DFT results

Al5P2Sb3 (No. 160); HSE03; theoretical smallest direct gap 0.846 eV
Tl2HgGeTe4(1 0 0) surface (No. 121), 12.5 Å film; HSE06; theoretical smallest direct gap 1.283 eV
Ga2Te5 (Cmc21); rev-vdW-DF2; theoretical smallest direct gap 0.775 eV; vs experiment: Ga2Te5 (I4/m): smallest direct gap 1.36 eV (film, optical absorption corrected for scattering)
CdSn4Te5(1 1 0) surface (No. 79), 13.9 Å film; HSE06 (remark: doubtful); theoretical smallest direct gap 0.828 eV
SiSTe (No. 14), two-dimensional structure, 2 layers; HSE06+D3; theoretical smallest direct gap 2.964 eV
Hg2Zn3Se4Te (No. 160); HSE06; theoretical smallest direct gap 0.635 eV
SrMg2I6 (No. 12), two-dimensional structure, 2 layers; rev-vdW-DF2; theoretical smallest direct gap 3.421 eV
SnZnO2(0 1 0) surface (No. 6), 15.3 Å film; HSE06; theoretical smallest direct gap 2.159 eV
InRhO3 (Pnma); HSE03; theoretical smallest direct gap 1.985 eV
LaSF (P-6m2), (11-20) surface, 16.4 Å film; HSE12s; theoretical smallest direct gap 2.746 eV; vs experiment: bulk LaSF (tetragonal, PbFCl type, P4/nmm): optical gap 3.0 eV (diffuse reflectance)
CaSiN2(1 1 0) surface (No. 122), 7.4 Å film; HSE06; theoretical smallest direct gap 3.765 eV; vs experiment: bulk CaSiN2 (orthorhombic, Pbca): optical gap 4.16 eV (powder, diffuse reflection spectrum)
Ga2Al3As5 (Cm), (010) surface, 8.0 Å film; HSE03; theoretical smallest direct gap 1.906 eV
La2PbI2 (No. 166); rVV10; theoretical smallest direct gap 0.387 eV
Ta2NiGe(0 1 0) surface (No. 11), 5.4 Å film; HSE06; theoretical smallest direct gap 0.372 eV
In2ZrCl6(0 0 1) surface (No. 12), 5.7 Å film; HSE06; theoretical smallest direct gap 3.662 eV
BaSrMgAs2(1 0 0) surface (No. 36), 4.5 Å film; HSE06; theoretical smallest direct gap 1.456 eV
CsBH4(0 0 1) surface (No. 216), 10.8 Å film; HSE06; theoretical smallest direct gap 6.644 eV
Sr2Zn3O5(0 1 0) surface (No. 71), 6.3 Å film; LDA; theoretical smallest direct gap 1.233 eV
In4GaP4Sb(1 0 0) surface (No. 44), 4.2 Å film; HSE12s+SOC; theoretical smallest direct gap 1.115 eV
Mg2HgZnS4(11-20) surface (No. 156), 8.0 Å film; HSE06; theoretical smallest direct gap 3.063 eV
MgHgZnS3(1 0 0) surface (No. 44), 7.9 Å film; HSE12s; theoretical smallest direct gap 2.574 eV
SnO2 (No. 164); PBEsol+D3; theoretical smallest direct gap 1.984 eV; vs experiment: SnO2 (P42/mnm): band gap 3.5 eV (approximate)
BiGaO3 (Pcca), (001) surface, 19.8 Å film; r2SCAN+SOC; theoretical smallest direct gap 2.159 eV
InGa4As5(1 0 0) surface (No. 119), 6.1 Å film; HISS+SOC; theoretical smallest direct gap 1.536 eV; vs experiment: Ga0.8In0.2As (alloy, F-43m): band gap 1.13 eV (film, 300 K, direct, epitaxial single crystal on (100) GaAs, n = 1e17 to 1e18 cm-3, electroreflectance)